Calculated properties

tetragonal HZO (P-4m2, #115) (+2% biaxial (001) strain at constant perpendicular cell length) was studied in WC, where its energy relative to the unstrained cell equals 16.46 meV/atom and its mean in-plane stress, positive in tension equals 11.47 GPa.

orthorhombic nickel palladium silicide (NiPdSi2) (Pmn21, #31) was studied in MACE-MPA-0 (machine-learned potential), where its shear modulus (Hill average) equals 66.63 GPa and its Young's modulus (Hill average) equals 175.4 GPa.

Mo7CrN8 (P3m1) (+2.4% biaxial strain in the (0001) plane) was studied in PBEsol, where its energy relative to the unstrained cell equals 19.40 meV/atom and its mean in-plane stress, positive in tension equals 12.74 GPa.

HgZn2S3 (P3m1) (-0.5% biaxial strain in the (0001) plane) was studied in LDA, where its calculated smallest direct gap equals 0.360 eV.

Within MACE-MPA-0 (machine-learned potential), monoclinic magnesium cadmium zinc oxide (MgCdZn6O8) (Cm, #8) (+1% biaxial (001) strain at constant perpendicular cell length) is found to have an energy relative to the unstrained cell of 2.015 meV/atom and a mean in-plane stress, positive in tension of 2.451 GPa.

Within PBE, trigonal Ba2OTe (P3m1, #156) (remark: doubtful) is found to have a hole mass (harmonic mean over directions) of 1.321 m_e.

Within WC, orthorhombic Sr2OBr2 (Cmmm, #65) is found to have a hole mass (harmonic mean over directions) of 1.317 m_e.

SnGeSeTe (Amm2) (-1.5% biaxial strain in the (001) plane) was studied in PBEsol, where its calculated band gap equals 0.00 eV.

Within PBE, tetragonal magnesium cadmium telluride (MgCdTe2) (P-4m2, #115) (ε_[001] = -0.8%, uniaxial) is found to have a volume of 35.3 Å³/atom.

trigonal HgMg3S3Se (P3m1, #156) was studied in HSE06@PBE, where its calculated band gap equals 2.27 eV.

Within HSE03, monoclinic Hf3Si3N8 (C2, #5) is found to have a calculated smallest direct gap of 2.718 eV.

Within PBEsol, trigonal tantalum carbide (P3m1, #156) is found to have a density of states within about 0.2 eV of the Fermi level of 0.466 states/eV per atom.

Within LDA, cubic indium aluminum oxide (InAlO3) (Pm-3m, #221) is found to have a density of states within about 0.2 eV of the Fermi level of 0.296 states/eV per atom.

As measured, PdS2 (Pbca) has a volume of 18.99 Å³/atom (diffraction). Within PBEsol, pyrite-type palladium disulfide is found to have a volume of 16.8 Å³/atom.

TaNbN2 (P-6m2) (+2.4% uniaxial strain along [1-100]) was studied in PBE, where its lattice constant a equals 3.005 Å, its lattice constant c equals 5.766 Å, its density equals 11.29 g/cm³, its mean distance to the nearest neighbour equals 2.234 Å, its shortest distance from N to its first shell of neighbours equals 2.232 Å and its longest distance from N to its first shell of neighbours equals 2.267 Å.

Within PBE, hexagonal scandium cobalt silicide (ScCo4Si) (P-6m2, #187) is found to have a density of 6.588 g/cm³, a mean distance to the nearest neighbour of 2.431 Å, a lattice constant a of 4.883 Å, a lattice constant c of 3.768 Å and a mean distance from the Sc site to its 18 nearest neighbours of 2.996 Å.